Q: What does DFT (r2SCAN) give for orthorhombic K2Pb2Si2O9 [#63]?
A: The density is 5.23 g/cm³, the energy above competing phases is 67 meV/atom and the cohesive energy is 4.81 eV/atom.

Q: What does DFT (r2SCAN) give for SnBr2 [Pmn21]?
A: The net moment is 0.0 μB/atom.

Task: estimate the r2SCAN+U result for orthorhombic LiNiVO4 [#63] (element: Li).
Answer: theoretical band gap with all the Li removed 0.00 eV

Task: estimate the r2SCAN+rVV10 result for rhombohedral NiMnO3 [#161].
Answer: energy of formation -1.7 eV/atom

Q: What does DFT-PBE give for rhombohedral Cs4SrSn3Se9 [#146]?
A: The volume is 38 Å³/atom.
As measured, Cs4SrSn3Se9 (R3) has a volume of 34.71 Å³/atom (293 K, diffraction).

Task: estimate the r2SCAN+rVV10 result for monoclinic K2Ti6O13 [#12].
Answer: shear modulus 36 GPa and Young's modulus 91 GPa

Q: What does r2SCAN+U give for Cs3CoFeO5 [Cmcm]?
A: The density is 4.66 g/cm³ and the energy above competing phases is 68 meV/atom.

Task: estimate the r2SCAN+U result for KNiCoF6 [P4/nmm].
Answer: largest atomic moment 3.07 μB, magnetisation 0.00 T and lead of parallel spins over the best other order -133 meV per magnetic atom

Task: estimate the DFT (r2SCAN) result for tetragonal NiMn2N2 [#139].
Answer: volume 10 Å³/atom

Q: What does DFT (r2SCAN) give for V3B2 [P4/mbm]?
A: The bulk modulus is 270 GPa.

Q: What does DD-r2SCANH with spin-orbit coupling give for tetragonal Pt2SBr2 [#119]?
A: The excess of the least direct gap over the band gap by DD-r2SCANH is 0.67 eV.

Q: What does DFT-PBE give for orthorhombic YNbB4 [#65]?
A: The volume is 11 Å³/atom.